Computed values

Compound; Space group; System; Method; Remark; Work function [eV]; experiment
NbSSe; P6₃mc; two-dimensional crystal, number of layers: 3; PBE+D3(BJ); doubtful; 5.63; -
MoVTe4; Pmma; sheet, 2 layers; rev-vdW-DF2; -; 5.17; -
PdNi; R-3m; (10-10) surface, 6.1 Å film; DFT-PBEsol; -; 5.06; -
AuYGe (112̄0); P6₃mc; 6.7 Å thick; DFT (r2SCAN); -; 4.23; -
3R-TaSe₂; -; two-dimensional crystal, number of layers: 2; PBE+D3(BJ); -; 5.40; TaSe2 (P63/mmc): work function 5.5 eV (film, 4 layers, in-situ ultraviolet photoemission)
Cd₃SSe₂ (001); Immm; 5.9 Å thick; TPSS; -; 4.94; -
Si3CGe2; I-4m2; (100) surface, 9.1 Å film; DFT (LDA); -; 4.75; -
Pd₂CoTi₃Ge₃ (110); Amm2; 3.5 Å thick; DFT-PBE; -; 4.17; -
Sn₈CuAu (100); C222; 6.7 Å thick; DFT-PBE; -; 3.92; -
EuTe (001); Fm3̄m; 15.9 Å thick; DFT-PBEsol; -; 3.10; EuTe (Fm-3m): work function 3.6 eV
MnP-type PtSi (100); -; 5.6 Å thick; DFT-PBEsol; -; 5.13; PtSi (Pnma): work function 5.4 eV (300 K)
Pt; Fm-3m; (111) surface, 6.9 Å film; DFT-PBE; -; 5.80; work function 5.7 eV ((111) face, experimental)
TiCrC2; R-3m; (11-20) surface, 8.8 Å film; DFT-PBE; doubtful; 4.32; -
WNbGe₂Si₂; -; (100) surface slab, slab thickness of about 12 Å, indexed in the ordered cell, Ge atoms nearest the surface replaced with Pt; DFT-PBEsol; -; 4.86; -
NiPt₃Co₂ (100); C2/m; 19.6 Å thick; DFT-PBEsol; -; 5.49; -
alpha-Sc (101̄0); -; 17.2 Å thick; DFT-PBE; -; 3.52; Sc (hcp, P63/mmc): work function 3.5 eV
SnCuO₂; P4mm; two-dimensional crystal, number of layers: 3; vdW-DF2; doubtful; 5.56; -
NiRu (100); C2/m; 16.7 Å thick; DFT-PBE; -; 4.84; -
ordered Hf₀.₅Zr₀.₅C (112̄0); P6̄m2; 10.0 Å thick; DFT-PBEsol; -; 3.57; -
TaHfN₂ (112̄0); P6̄m2; 6.0 Å thick; DFT (LDA); -; 3.82; -
B2 RuAl; Pm-3m; (110) surface, 8.4 Å film; revPBE; -; 4.57; -
CuCsCl₂Br (100); Cmcm; 7.2 Å thick; DFT-PBEsol; -; 5.45; -
FeS; P4/nmm; two-dimensional crystal, number of layers: 3; DFT (LDA); doubtful; 4.79; -
Co₃Ge₂ (112̄0); P6̄m2; 3.9 Å thick; DFT (LDA); -; 4.69; -